Computed values

rev-vdW-DF2 gives VSnS$_2$Se$_2$ (space group P3m1, No. 156) a cell volume per atom of 21.8 A^3/atom. DFT (PBE) predicts that Na2MnV3O8 (space group R3) (remark: not the ground state) has a cell volume per atom of 11.5 A^3/atom. MACE-MPA-0 (machine-learned potential) gives KBaSnNbO6 (space group F-43m) a cell volume per atom of 14.0 A^3/atom. DFT (LDA) gives Co$_2$Ni (space group P$\bar{3}$m1, No. 164) a cell volume per atom of 10.0 A^3/atom. DFT (PBE) predicts that MnFePtNi (space group Pmmm) (+1.6% biaxial strain in the (010) plane) has a cell volume per atom of 13.3 A^3/atom. DFT (PBEsol) predicts that ZrTa$_7$C$_8$ (space group I4/mmm, No. 139) (+1.2% biaxial strain in the (001) plane) has a cell volume per atom of 11.4 A^3/atom. GFN1-xTB (tight binding) predicts that β-Ga$_2$O$_3$ (space group C2/m, No. 12) has a cell volume per atom of 11.2 A^3/atom. When it is measured, the volume is 10.44 Å³/atom (273 K, diffraction). GFN1-xTB (tight binding) predicts that Sn$_3$Ge$_7$ (space group Cm, No. 8) has a cell volume per atom of 26.5 A^3/atom.